Computed values

| crystal | symmetry | system | functional | remark | result | observed |
|---|---|---|---|---|---|---|
| γ′-gallium selenide | - | - | r2SCAN+D3(BJ) | without LO-TO splitting | highest zone-center phonon 311 cm-1 | GaSe (R-3m): highest zone-centre phonon 308 cm⁻¹ (film, 75 nm, Raman) |
| Ge3Si7 | Imm2 | uniaxial strain ε = -0.5% along [010] | Tersoff (force field) | - | volume 20.7 Å³/atom | - |
| Ag3PdLa4 | P4/mmm | - | MACE-MPA-0 (machine-learned potential) | - | shear modulus (Hill average) 15.32 GPa; Young's modulus (Hill average) 41.72 GPa; elastic constant C11 67.55 GPa; elastic constant C12 40.74 GPa; elastic constant C13 41.70 GPa; elastic constant C33 68.68 GPa | - |
| SrAl2Te4 | I422 | -2.25% biaxial strain in the (001) plane, other dimensions held | r2SCAN | - | energy relative to the unstrained cell 6.477 meV/atom; mean in-plane stress, positive in tension -1.444 GPa | - |
| AlGa2BP4 | P3m1 | - | PET-OMat-S (machine-learned potential) | without LO-TO splitting | highest zone-center phonon 676 cm-1 | - |
| TaBa2RbO5 | Immm | - | r2SCAN+D3(BJ) | - | lowest optical phonon at the zone centre (negative if imaginary) 60.71 cm⁻¹; mean electronic relative permittivity 3.875; long-wavelength refractive index (mean over directions) 1.968 | - |
| Al2PSb | P3m1 | - | WC | - | theoretical smallest direct gap 0.309 eV | - |
| Sc3Ru2Pt | Cmmm | - | PET-OMat-S (machine-learned potential) | - | bulk modulus 144 GPa | - |
| Al2MgTe4 | P4/nbm | - | optPBE-vdW | without LO-TO splitting | highest zone-center phonon 352 cm-1 | - |
| CaCu2GeTe4 | I-42m | - | HSE06 | - | lowest optical phonon at the zone centre (negative if imaginary) 29.25 cm⁻¹ | - |
| BiInTe2 | C2/m | - | PBEsol | - | mean distance from the Te site to its 4 nearest neighbours 3.002 Å | - |
| CdPb3S2Se2 | R3m | uniaxial strain ε = -3% along [11-20] | PBEsol | - | volume 25.2 Å³/atom | - |
| magnesium acetylide (MgC2) | P42/mnm | (001) in-plane biaxial strain of +0.5% | PET-OMat-S (machine-learned potential) | - | volume 13.0 Å³/atom | - |
| ZrSe | P63mc | - | PBEsol | - | volume 23.0 Å³/atom | - |
| SrLa2S2F4 | I4/mmm | - | PET-MAD-S 1.6 (machine-learned potential) | - | lowest optical phonon at the zone centre (negative if imaginary) 68.26 cm⁻¹ | - |
| Ca4SeTe3 | Cmmm | - | LDA | - | formation energy -1.79 eV/atom | - |
| Mo2TiCN2 | Cm | - | PBEsol | - | bulk modulus 349 GPa | - |
| WC-type molybdenum phosphide | - | (11-20) in-plane biaxial strain of +2% | r2SCAN | - | density of states within about 0.2 eV of the Fermi level 0.382 states/eV per atom; mean Fermi velocity 6.273 10⁵ m/s; Drude plasma energy (mean over directions) 5.408 eV; resistivity times mean free path, ρλ (mean over directions) 11.60 10⁻¹⁶ Ω m²; energy relative to the unstrained cell 16.85 meV/atom; mean in-plane stress, positive in tension 9.218 GPa | - |
| TiSi3C4 | P3m1 | uniaxial strain ε = +0.8% along [1-100] | PET-OMat-S (machine-learned potential) | - | energy relative to the unstrained cell 0.829 meV/atom; uniaxial stress, positive in tension 2.913 GPa | - |
| Hf2Si3C5 | I-4m2 | - | PBEsol | - | elastic constant C33 312.7 GPa; elastic constant C44 29.83 GPa; Poisson's ratio (Hill average) 0.362; longitudinal speed of sound in a polycrystal 6.234 km/s; transverse speed of sound in a polycrystal 2.898 km/s; elastic Debye temperature 420.6 K | - |
| Zn6CdSe7 | R3m | - | Stillinger-Weber (force field) | - | lowest optical phonon at the zone centre (negative if imaginary) 29.32 cm⁻¹ | - |
| CuPdTiY | F-43m | - | HISS | without LO-TO splitting | highest zone-center phonon 200 cm-1 | - |
| Ga7N2P2As3 | R3m | (0001) in-plane biaxial strain of -0.75% | PBEsol | - | energy relative to the unstrained cell 1.183 meV/atom; mean in-plane stress, positive in tension -1.371 GPa | - |
| BaP2B2O7 | R-3m | - | PBEsol | - | hole mass (harmonic mean over directions) 2.056 m_e; shear modulus (Hill average) 63.40 GPa; Young's modulus (Hill average) 158.6 GPa; Poisson's ratio (Hill average) 0.251; longitudinal speed of sound in a polycrystal 7.046 km/s | - |
| Ga5AgS4Se4 | P-42m | - | HSE06 | - | formation energy -0.70 eV/atom | - |
| rock salt scandium monosulfide | Fm-3m | uniaxial strain ε = -1.5% along [001] | PBEsol | - | theoretical band gap 0.00 eV | unstrained ScS (Fm-3m): band gap 0 eV (a metal, no gap) |
| ScGe2NbO6 | Amm2 | - | PBEsol | - | transverse speed of sound in a polycrystal 2.616 km/s; elastic Debye temperature 369.1 K | - |
| Cu2PdZr2 | I4/mmm | - | PBEsol+DMFT | - | largest lasting moment of a d shell in the paramagnet 0.021 μB; largest instantaneous moment of a d shell 0.792 μB; mass enhancement of the quasiparticles 1.006 | - |
| Al2CuNiCo | P3m1 | applied [0001]–[1-100] shear of +3% | r2SCAN | - | density of states within about 0.2 eV of the Fermi level 0.540 states/eV per atom; energy relative to the unstrained cell 1.899 meV/atom; shear stress 1.576 GPa | - |
| InSb3SeTe5 | R3m | - | HSE06+D3(BJ) | - | theoretical band gap 0.37 eV | - |
| CuAl | I41/amd | - | PBEsol | - | formation energy -0.13 eV/atom | CuAl (C2/m): formation enthalpy -9.5 kcal/mol (298 K) |
| AlNiCuHf | F-43m | at the lattice parameters of HfPdNiAl | r2SCAN | - | magnetic moment 0.00 μB/atom | - |